First-principles data

Task: estimate the PET-OMat-S (machine-learned potential) result for MoYB4 in P6/mmm.
Answer: G_H 182.8 GPa, E_VRH 432.5 GPa, C11 485.0 GPa, C12 60.77 GPa, C13 153.7 GPa and C33 344.9 GPa

Q: What does HSE06+BSE give for Y2VSbO8 in I-4m2?
A: The ground-state direct-exciton binding energy is 1.966 eV, the energy of the first bright exciton is 3.461 eV and the n(589 nm) with excitonic effects is 1.988.

Q: What does DFT (r2SCAN) give for Pt8Pd3Au in C2/m?
A: The compression modulus is 238 GPa.

Q: What does hybrid DFT (HSE06) give for ZrSrSb in I4/mmm?
A: The lowest zone-centre optic mode frequency (negative when imaginary) is 78.68 cm-1.

Task: estimate the hybrid DFT (HSE06) result for ordered Sn0.5Ge0.25Si0.25 in P3m1.
Answer: Debye temperature Θ_D from the average sound velocity 290.2 K

Task: estimate the DFT-PBEsol result for ordered Sr0.5Ca0.5S0.5Se0.5 in R3m.
Answer: calculated smallest valence-to-conduction band gap at the same k-point 2.708 eV

Task: estimate the HSE12s result for Cd3BeSe2Te2 in Pmm2 (remark: without LO-TO splitting).
Answer: highest-frequency Γ mode without LO–TO splitting 448 cm-1

Q: What does hybrid DFT (HSE06) give for ordered Mg0.25Cd0.75Te in P3m1 (uniaxially strained by +1% along [1-100])?
A: The calculated smallest valence-to-conduction band gap at the same k-point is 1.795 eV, the ΔE vs. the undeformed cell is 0.431 meV atom⁻¹ and the uniaxial stress (+ tensile, − compressive) is 0.398 GPa.

Q: What does MACE-MPA-0 (machine-learned potential) give for Mg3BN3 in P4/mmm (+1% biaxial strain in the (001) plane)?
A: The mean atomic volume is 11.1 Å^3/atom.
Measurements on unstrained Mg3BN3 (P63/mmc) find a volume of 12.46 Å³/atom (diffraction).

Q: What does MS-PBEl give for RuW2TiN2 in Imm2 (remark: doubtful: it includes the strain energy of another functional's geometry)?
A: The formation energy per atom is -0.28 eV atom⁻¹.

Q: What does DFT (r2SCAN) give for Al7N2P4As in R3m (in the Ga7N2P4As lattice)?
A: The lowest zone-centre optic mode frequency (negative when imaginary) is 54.00 cm-1.

Task: estimate the DFT (LDA) result for Fe3Ge in Pm-3m ((001) in-plane biaxial strain of +1.6%).
Answer: density of states within about 0.2 eV of the Fermi energy 0.943 states/eV per atom, ⟨v_F⟩ 2.106 10⁵ m/s, degree of spin polarisation around E_F -67.21 % and maximum atom-resolved spin moment 2.220 μB
In experiments on unstrained Fe3Ge (Pm-3m), the ordered moment is 2.2 μB (for Fe, by magnetisation measurements).

Task: estimate the DFT (r2SCAN) result for MgCdAs4 in F222 (1 + 1 superlattice).
Answer: mean atomic volume 24.8 Å^3/atom

Task: estimate the SevenNet-l3i5 (machine-learned potential) result for strontium hexafluorozirconate (SrZrF6) in Fm-3m.
Answer: G_H 17.27 GPa, E_VRH 46.24 GPa and Poisson's ratio ν_H in the Hill approximation 0.339

Q: What does MS2 give for A15 wolfram ((110) biaxial strain, ε_∥ = +2.4%, ε_⊥ = 0)?
A: The density of states within about 0.2 eV of the Fermi energy is 0.323 states/eV per atom.

Q: What does r2SCAN+D3(BJ) give for ZnCuBa2 in R3m?
A: The lowest zone-centre optic mode frequency (negative when imaginary) is 36.50 cm-1.

Q: What does DFT-PBEsol give for Al4AuPt5Ca2 in Cmmm (uniaxially strained by +1.5% along [001]) (remark: doubtful)?
A: The density of states within about 0.4 eV of the Fermi energy is 0.321 states/eV per atom and the ΔE vs. the undeformed cell is 2.725 meV atom⁻¹.

Q: What does DFT (r2SCAN) give for Zn2SeTe in P3m1 (at 0.5 GPa)?
A: The lowest zone-centre optic mode frequency (negative when imaginary) is 28.80 cm-1.

Q: What does DFT (r2SCAN) give for SbGa3Se4Te2 in Cm?
A: The mean atomic volume is 30.0 Å^3/atom.

Q: What does DFT (r2SCAN) give for RuTi5 in Cmmm?
A: The density of states within about 0.2 eV of the Fermi energy is 1.117 states/eV per atom.

Q: What does PBEsol+DMFT give for Ni2B in I4/mcm (at 6 GPa)?
A: The calculated band gap is 0.00 eV.
Experiment gives Ni2B (I4/mcm) at ambient pressure a band gap of 0 eV (metallic, no gap).

Task: estimate the DFT-PBEsol result for SrCa3Au2Sb2 in P-4m2.
Answer: mean atomic volume 26.3 Å^3/atom

Q: What does hybrid DFT (HSE06) give for Zn6S2TeSe3 in P1 (uniaxially strained by +1.5% along [001])?
A: The calculated band gap is 2.39 eV.

Task: estimate the DFT (r2SCAN) result for TiMgSiO5 in Cc.
Answer: mean atomic volume 11.1 Å^3/atom

Q: What does PET-OMAD-S (machine-learned potential) give for HfO2 in C2/m?
A: The compression modulus is 178 GPa.
As measured, HfO2 (PbCl2 type, Pnma) has a bulk modulus of 340 GPa.

Task: estimate the DFT (LDA) result for C54 TiSi2 in Fddd (+1.2% uniaxial strain along [001]).
Answer: density of states within about 0.2 eV of the Fermi energy 0.387 states/eV per atom

Q: What does DFT (r2SCAN) give for NaAgAl2S2Te2 in C2 (remark: doubtful)?
A: The m_h* (harmonic average over directions) is 1.280 m_0.

Task: estimate the hybrid DFT (HSE06) result for aluminium monoxycarbide (Al2CO) in P-4m2.
Answer: calculated band gap 1.92 eV

Q: What does DFT (r2SCAN) give for ordered Sn0.25Si0.75O2 in C2/m?
A: The a is 8.560 Å, the cell length b is 5.666 Å, the c lattice constant is 4.347 Å, the ρ is 5.216 g/cc, the mean distance to the closest neighbouring atom is 1.804 Å and the lattice parameter β (conventional cell) is 91.71 °.

Q: What does hybrid DFT (HSE06) give for titanium orthosilicate (TiSiO4) in Cmmm?
A: The calculated band gap is 2.67 eV.

Task: estimate the DFT-PBEsol result for WTa in Pmm2.
Answer: formation energy per atom 0.07 eV atom⁻¹

Q: What does DFT-PBEsol give for Y2InS in R-3m (remark: without LO-TO splitting)?
A: The highest-frequency Γ mode without LO–TO splitting is 316 cm-1.